Task: estimate the optB88-vdW result for AlInZnZr [Pmmm, no. 47].
Answer: density of states within about 0.2 eV of the Fermi level 0.274 states/eV per atom and mean Fermi velocity 7.724 10⁵ m/s

Q: What does MACE-MPA-0 (machine-learned potential) give for NiAuIn [Imma]?
A: The energy of formation is -0.14 eV per atom.

Task: estimate the SCAN result for Pt2YMg [Fm-3m, no. 225].
Answer: energy of formation -1.19 eV per atom

Q: What does DFT-r2SCAN give for TeO3 [R-3c] (-1.5% biaxial strain in the (11-20) plane)?
A: The volume is 11.2 Å³ per atom.
Measurements on unstrained TeO3 (R-3c) find a volume of 11.27 Å³/atom (diffraction).

Q: What does GLLB-SC give for MgCaLi2Br4Cl2 [P1, no. 1] (ε_[010] = -2%, uniaxial)?
A: The computed smallest direct gap is 8.146 eV.

Task: estimate the WC result for YLa2Ge [P4/mmm, no. 123].
Answer: density of states within about 0.2 eV of the Fermi level 1.215 states/eV per atom and mean Fermi velocity 3.294 10⁵ m/s

Q: What does DFT-r2SCAN give for Cu3LiSSe [P3m1, no. 156] (remark: without LO-TO splitting)?
A: The top optical phonon is 416 cm⁻¹.

Task: estimate the DFT-PBEsol result for Ti2N [P-3m1, no. 164].
Answer: lowest optical phonon at the zone centre (negative if imaginary) 197.0 cm⁻¹

Task: estimate the DFT-r2SCAN result for Pd2HfMg [Fm-3m, no. 225] ((111) biaxial strain, ε = +2%).
Answer: density of states within about 0.2 eV of the Fermi level 0.539 states/eV per atom, mean Fermi velocity 6.433 10⁵ m/s, energy relative to the unstrained cell 8.760 meV/atom and mean in-plane stress, positive in tension 4.096 GPa

Q: What does DFT-HSE06 give for InB3P2Sb2 [Cmm2, no. 35] (remark: doubtful: it includes the strain energy of another functional's geometry)?
A: The energy of formation is 0.34 eV per atom.

Q: What does r2SCAN+D3(BJ) give for Bi4P2Se3 [P-3m1, no. 164]?
A: The computed smallest direct gap is 0.523 eV.

Q: What does DFT-PBEsol give for MnCu2GeSe3Te [Cm, no. 8]?
A: The net moment is 0.58 μB per atom.